trigonal Y2Pt4PbGa (P-31m, #162) | r2SCAN | formation energy: -1.01 eV/atom
XA-type CoFe$_{2}$Si | HSE06 | computed band gap: 0.00 eV
Cr3Cu (P63/mmc) | MS1 | density of states within about 0.2 eV of the Fermi level: 0.816 states/eV per atom
InAl$_{7}$N$_{8}$ (P$\bar{3}$m1) | PBEsol | volume: 9.1 Å³/atom
Rh$_{3}$RuZr$_{2}$Hf$_{2}$ (P1) | PBEsol | density of states within about 0.4 eV of the Fermi level: 0.501 states/eV per atom | energy relative to the Amm2 order with 40% unlike pairs: 26.32 meV/atom
Nb3WS6 (R3) | PBEsol | volume: 17.2 Å³/atom
PtRhCr$_{2}$ (Cmmm) | PBEsol (remark: not the ground state; doubtful) | transverse speed of sound in a polycrystal: 3.660 km/s | elastic Debye temperature: 517.0 K
Al$_{5}$GaP$_{5}$As (P3m1), (0001) biaxial strain, ε = -1.2% | r2SCAN | hole mass (harmonic mean over directions): 0.394 m_e | energy relative to the unstrained cell: 3.851 meV/atom | mean in-plane stress, positive in tension: -2.485 GPa
Be2CuScTe4 (I-42m), on the lattice of Be2CuGaTe4 | SevenNet-l3i5 (machine-learned potential) | elastic constant C44: 22.11 GPa | Poisson's ratio (Hill average): 0.378 | longitudinal speed of sound in a polycrystal: 3.919 km/s | transverse speed of sound in a polycrystal: 1.738 km/s | elastic Debye temperature: 197.9 K
WBi$_{2}$O$_{6}$ (C2/m) | PBEsol | lattice constant a: 16.18 Å | lattice constant b: 3.808 Å | lattice constant c: 8.214 Å | density: 9.357 g/cm³ | mean distance to the nearest neighbour: 2.058 Å | β of the conventional cell: 101.8 ° [observed: WBi2O6 (Pca21): density 9.5 g/cm³]
C$_{10}$H$_{6}$Cl$_{2}$N$_{2}$S$_{2}$ (P$\bar{1}$) | GW (G₀W₀@r2SCAN) | computed band gap: 4.41 eV
CuTeAsSe (R3m) | HSE06 | volume: 25.9 Å³/atom
PdFeHf$_{2}$P$_{2}$ (P$\bar{4}$m2) | PET-OMat-S (machine-learned potential) (remark: without LO-TO splitting) | highest zone-center phonon: 308 cm-1
Zr$_{4}$N$_{3}$ (Cmmm), (001) biaxial strain, ε = +1.2% | r2SCAN | density of states within about 0.2 eV of the Fermi level: 0.406 states/eV per atom | energy relative to the unstrained cell: 4.954 meV/atom | mean in-plane stress, positive in tension: 4.879 GPa
Bi$_{4}$In$_{2}$CuNi (P3m1) | PET-OMat-S (machine-learned potential) | shear modulus (Hill average): 14.06 GPa | Young's modulus (Hill average): 38.66 GPa | elastic constant C11: 69.28 GPa | elastic constant C12: 40.08 GPa | elastic constant C13: 44.14 GPa | elastic constant C33: 69.13 GPa
Mo$_{2}$W$_{6}$Nb$_{3}$ (C2/m) | PBEsol | elastic Debye temperature: 378.9 K
Pd$_{3}$Sc$_{2}$Y (P4/mmm), (001) biaxial strain, ε = +0.8% | r2SCAN | strain normal to the (001) plane: -0.627 %
Fe$_{2}$YLaCSi$_{2}$ (Cm), -1.2% strain applied along the [010] axis | r2SCAN | computed band gap: 0.00 eV
C$_{14}$H$_{10}$P$_{4}$ (P$\bar{1}$) | rVV10 (remark: without LO-TO splitting) | highest zone-center phonon: 3094 cm-1
NaZrPO5 (C2/c) | r2SCAN | density: 3.654 g/cm³ | mean distance to the nearest neighbour: 1.736 Å | lattice constant a: 6.934 Å | lattice constant b: 8.739 Å | lattice constant c: 7.463 Å | β of the conventional cell: 115.2 °
NbLa$_{2}$LiO$_{6}$ (P2$_{1}$/c) | HSE06 | computed band gap: 5.09 eV
MgCdSTe (Amm2) | PBEsol | formation energy: -0.66 eV/atom
CO$_{2}$ (P4$_{2}$/mnm) | HSE06 | electron effective mass: 0.71 m_e
Pd$_{2}$Li (Fd$\bar{3}$m) | PBEsol | Poisson's ratio (Hill average): 0.288 | longitudinal speed of sound in a polycrystal: 4.885 km/s | transverse speed of sound in a polycrystal: 2.666 km/s | elastic Debye temperature: 350.1 K
scheelite-type BaMoO4 (I41/a), -3% uniaxial strain along [100] | HSE06 (remark: doubtful) | electron effective mass: 2.19 m_e
Cu$_{4}$MgP$_{2}$ (P4$_{2}$/mnm) | PBEsol | volume: 13.3 Å³/atom
Al7Sb5As2 (R3m) | PBEsol | electron effective mass: 0.18 m_e
Al$_{4}$GaN$_{5}$ (I$\bar{4}$), +2% strain applied along the [110] axis | PBEsol | lattice constant c: 4.358 Å | density: 3.830 g/cm³ | mean distance to the nearest neighbour: 1.901 Å | shortest distance from Ga to its first shell of neighbours: 1.955 Å | longest distance from Ga to its first shell of neighbours: 1.961 Å | mean transverse strain: -0.586 %
MoO$_{2}$ (Pa$\bar{3}$), lattice parameters set to RuO$_{2}$ values | MACE-MPA-0 (machine-learned potential) | bulk modulus: 387 GPa
Pd$_{2}$TiZr (P4/mmm), (001) biaxial strain, ε = -1.5% | SevenNet-0 (machine-learned potential) | volume: 17.6 Å³/atom
IrNbSi (F$\bar{4}$3m) | PBEsol | volume: 17.0 Å³/atom [observed: IrNbSi (Pnma): volume 14.76 Å³/atom (diffraction)]
SbGaO$_{3}$ (P4mm) | RPA@r2SCAN | formation energy: -1.63 eV/atom